First-principles data

formula  symmetry  system  functional  electron work function [eV]  experiment
copper(111) surface  -  t_film = 22.6 Å  DFT-PBEsol  4.93  work function 4.94 eV (fcc, (111) face, photoemission spectral width with He I)
D023-Ga3Zr(100) surface  I4/mmm, No. 139  t_film = 4.0 Å  DFT-PBE  3.89  -